First-principles data

With r²SCAN, we obtain for monoclinic OsCuO4 (space group P2/c) a calculated energy gap of 0.00 eV.

Calculations on triclinic C10H14N2O2S (space group P-1) with r²SCAN+rVV10 yield a conduction-band effective mass at 14° from [1−11] of 1.9 m_0, a conduction-band effective mass at 11° from [1−1−1] of 3.2 m_0 and a conduction-band effective mass at 4° from [110] of 12 m_0.

Calculations on monoclinic Ga2Au3Pd2 (space group C2/m) with r²SCAN yield an elastic stiffness C11 of 159 GPa, an elastic stiffness C12 of 127 GPa, an elastic stiffness C13 of 123 GPa, an elastic stiffness C22 of 174 GPa, an elastic stiffness C23 of 141 GPa and an elastic stiffness C33 of 127 GPa.

With r²SCAN, we obtain for rhombohedral PtLa2Ca (space group R3m) a (ρλ)_max (worst transport axis) of 71.9 ×10⁻¹⁶ Ω m² and a current spin polarization of 11 %.

Calculations on tetragonal CuRb2Cl5 (space group I4mm) with r²SCAN+rVV10 yield a ΔE_f of -1.49 eV per atom.

Calculations on tetragonal HfMn2Se4 (space group P4122) with HSE yield a calculated minimum direct energy gap of 1.26 eV and a bandgap calculated with spin–orbit coupling (SOC) of 1.11 eV.

Calculations on Er2Ti2O7 (space group Fd-3m) with r²SCAN yield a conduction-band effective mass of 1.40 m_0.

With r²SCAN, we obtain for monoclinic Ga4Ag3Mg4 (space group C2/m) a (ρλ)_max (worst transport axis) of 25.5 ×10⁻¹⁶ Ω m².

Calculations on tetragonal Ir4CaGe2 (space group P42/mnm) with r²SCAN (remark: metallic, and in good metals electrons carry most of the heat) yield a B/G of 2.58, a longitudinal speed of sound of 4.68 km/s, a transverse elastic wave velocity v_t of 2.37 km/s, an average elastic wave velocity v_m of 2.65 km/s, a θ_D of 310 K and a minimum phonon thermal conductivity of 0.81 W/(m·K).

Calculations on Pt2NiGe (space group Fmmm) with r²SCAN yield a shear modulus μ of 62.0 GPa, an elastic modulus (E) of 170 GPa, a lateral contraction ratio ν of 0.37, a density of 15.6 g cm⁻³, an incompressibility K of 211 GPa and a universal elastic anisotropy (A_U) of 0.69.

With r²SCAN, we obtain for cubic ZnCuYLa (space group F-43m) a L* value of 74, an a* coordinate in CIELAB color space of 6, a CIE b* of 0.00 and a CIELAB chroma of 6.

Calculations on trigonal V2BaSbO8 (space group P-3) with r²SCAN+U yield a B/G of 1.24, a longitudinal speed of sound of 3.76 km/s, a transverse elastic wave velocity v_t of 2.35 km/s, an average elastic wave velocity v_m of 2.59 km/s, a θ_D of 309 K and a minimum phonon thermal conductivity of 0.76 W/(m·K).

Calculations on AgPbBiF6 (space group P-31c) with r²SCAN yield a m*_DOS (electrons) of 2.9 m_0, an effective DOS N_c (T = 300 K) of 1.3e+20 cm⁻³, an energy separation to the next conduction band of 0.10 eV, an effective hole mass of 8.5 m_0, a hole DOS effective mass of 9.5 m_0 and a N_v at 300 K of 7.4e+20 cm⁻³.

With r²SCAN+U, we obtain for trigonal UAgLiCl6 (space group P-31c) a site-resolved magnetic moment (U) of 1.89 Bohr magnetons.

Calculations on hexagonal barium oxide (space group P63/m) with r²SCAN+rVV10 yield a shear modulus μ of 6.1 GPa, an elastic modulus (E) of 17.4 GPa, a lateral contraction ratio ν of 0.42, a density of 4.04 g cm⁻³, an incompressibility K of 32.9 GPa and a universal elastic anisotropy (A_U) of 0.67. Experimentally, BaO (Fm-3m) has a density of 5.992 g/cm³. Experimentally, BaO (cubic, Fm-3m) has a shear modulus of 36 GPa (single crystal, 298 K, Hill average from single-crystal moduli). Experimentally, BaO (halite, Fm-3m) has a bulk modulus of 66.2 GPa (298 K, isothermal, K' fixed at 5.7). Experimentally, BaO (rock salt, Fm-3m) has a Poisson's ratio of 0.297 (298 K, adiabatic, Hill average of single-crystal constants, ultrasonic pulse).

With HSE, we obtain for rhombohedral AlGa3O6 (space group R-3) a calculated minimum direct energy gap of 5.42 eV and a bandgap calculated with spin–orbit coupling (SOC) of 5.28 eV. In experiments on Al0.5Ga1.5O3 (alloy, monoclinic beta, C2/m), the band gap is 5.15 eV (film, XPS energy loss onset).

Calculations on V3Ni7 (space group C2/m) with r²SCAN yield a ΔE_f of -0.17 eV per atom.

Calculations on CaCu5-type Ir5Nd with r²SCAN yield a volume of 17.6 Å³ per atom. Experiment gives it a volume of 17.72 Å³/atom (diffraction).

With r²SCAN, we obtain for hR24-tungsten triboride an elastic stiffness C11 of 666 GPa, an elastic stiffness C12 of 101 GPa, an elastic stiffness C13 of 175 GPa, an elastic stiffness C33 of 479 GPa, an elastic stiffness C44 of 281 GPa and an elastic stiffness C14 of 10.4 GPa.

With r²SCAN+U shifted to the HSE06 gap, we obtain for CaNiP2O7 (space group P-1) a zero-frequency electronic refractive index of 1.69, a high-frequency dielectric constant of 2.85, a real refractive index (589 nm) of 1.70, an optical birefringence (λ → ∞) of 0.023, a birefringence (λ = 589 nm) of 0.024 and a V_d of 69.

Calculations on Ce(SO4)(OH) (space group P21/c) with r²SCAN+U yield an elastic stiffness C46 of 14.8 GPa.

With r²SCAN, we obtain for monoclinic Ga2Ag2GeO6 (space group C2/m) an Ag 4d PDOS per atom integrated over occupied states of 9.8, a normalized first moment of the occupied Ag 4d projected density of states about the VBM of -2.85 eV, a Ga 4s PDOS per atom integrated over occupied states of 0.5, a normalized first moment of the occupied Ga 4s projected density of states about the VBM of -6.70 eV, a Ga 4p PDOS per atom integrated over occupied states of 0.7 and a normalized first moment of the occupied Ga 4p projected density of states about the VBM of -4.73 eV.

Calculations on monoclinic Ag2CuMg8 (space group C2/m) with r²SCAN yield a Mg–Cu nearest-neighbor distance of 2.63 angstrom and a Mg–Ag nearest-neighbor distance of 2.79 angstrom.

Calculations on hexagonal AgCaSb (space group P63mc) with r²SCAN+rVV10 yield a calculated minimum direct energy gap of 0.86 eV and a bandgap calculated with spin–orbit coupling (SOC) of 0.18 eV.